## rhombohedral potassium iodate
B3LYP results
static dielectric constant κ: 8
measured: KIO3 (P1): static permittivity = 16.85 (298 K, at 2 MHz)

## hexagonal titanium diboride
rVV10 results
volume per atom: 9 Å³/atom
measured: volume = 8.55 Å³/atom (diffraction)

## rock-salt hafnium monocarbide (#225)
r2SCAN results
ΔE_f: -1.1 eV atom⁻¹
measured: formation enthalpy = -208 kJ/mol, or -1.08 eV/atom (NaCl-type)

## rock-salt EuSe (Fm-3m)
r²SCAN+D3 results
magnetic moment per atom: 3.5 μ_B/atom
measured: saturation moment per atom = 3.35 μB (NaCl type, 0 K, ferromagnetic state in applied field)

## cubic cesium lead trichloride
RPBE results
volume per atom: 40 Å³/atom
measured: volume = 35.22 Å³/atom (diffraction)

## Ba2InSe5Y (#36), after r2SCAN+rVV10 structural relaxation
HSE06 results
theoretical E_g^dir: 2.04 eV
measured: band gap = 2.31 eV (powder, diffuse reflectance)

## nickel orthotellurate (#146)
r²SCAN+rVV10 results
longitudinal elastic wave velocity: 6.90 km/s
S-wave velocity V_S: 3.68 km/s
Debye temp.: 563 K

## hcp holmium
vdW-DF-cx results
unit-cell parameter a: 3.531 angstrom
lattice parameter c: 5.494 angstrom
measured: a = 3.578, c = 5.618 Å (hcp, 297 K)

## chalcopyrite zinc germanium arsenide
r²SCAN+rVV10 results
ΔE_f: -0.2 eV atom⁻¹
measured: formation enthalpy = -0.19 eV/atom

## α-tungsten carbide
PBE+D3 results
unit-cell parameter a: 2.902 angstrom
lattice parameter c: 2.832 angstrom
measured: a = 2.906, c = 2.837 Å (simple hexagonal, 298 K)

## alpha-calcium hydride
r2SCAN results
cohesive energy per atom: 2.92 eV atom⁻¹
measured: cohesive energy = 2.75 eV per atom

## anglesite (lead sulphate)
vdW-DF2 results
volume per atom: 14 Å³/atom